Computed values

θ-tantalum mononitride, +0.8% uniaxial strain along [1-100] / revPBE / mean atomic volume 11.1 Å³/atom [experiment: unstrained TaN (P-6m2): volume 10.78 Å³/atom (diffraction)]